Calculated properties

NbLaBa2O6 (C2/m, #12), under biaxial strain of -1% in the (100) plane | PET-OMAD-S+D3(BJ) (machine-learned potential) | average volume per atom 15.5 Å^3/atom [lab value: unstrained NbLaBa2O6 (C2/m): volume = 16.10 Å³/atom (diffraction)]
c-Na3PSe4 | r²SCAN | average volume per atom 24.4 Å^3/atom